Q: What does PBEsol give for VNbO₄ in I4̄m2, #119?
A: The volume is 12.0 Å^3/atom.

Task: estimate the PBEsol result for CaCuP(112̄0) in P6₃/mmc, #194 (8.0 Å thin film).
Answer: mean distance to the closest neighbouring atom 2.431 Å, film thickness (nucleus to nucleus) 5.964 Å and minimum distance between any two atoms 2.203 Å

Task: estimate the PBEsol result for ordered BeZn₂TeS₀.₅Se₁.₅ in Cm, #8.
Answer: ρ 5.101 g/cm3, mean distance to the closest neighbouring atom 2.344 Å, lattice parameter a 17.23 Å, unit-cell edge length b 3.943 Å, cell length c 7.936 Å and lattice angle β of the conventional cell 103.9 °

Q: What does PBEsol give for 2H-GaAs?
A: The volume is 23.0 Å^3/atom.
Experiment gives GaAs (F-43m) a volume of 22.59 Å³/atom (diffraction).

Task: estimate the PBEsol result for HfTh₃Pd₁₂ in P3̄m1, #164.
Answer: electronic density of states near the Fermi level (within about 0.4 eV) 0.228 states/eV per atom

Task: estimate the PBE result for ordered Ge₀.₅Si₀.₅O₂(110) in C222₁, #20 (5.1 Å thin film).
Answer: E_vac − E_VBM 8.41 eV

Q: What does rVV10 give for rock salt TiN in Fm3̄m, #225?
A: The electronic density of states near the Fermi level (within about 0.2 eV) is 0.432 states/eV per atom and the average band velocity magnitude at EF is 6.901 10⁵ m/s.

Task: estimate the PET-OMat-S (machine-learned potential) result for RuPtGeSi(001) in P2₁, #4 (4.9 Å thin film).
Answer: γ_surf 1.06 J m-2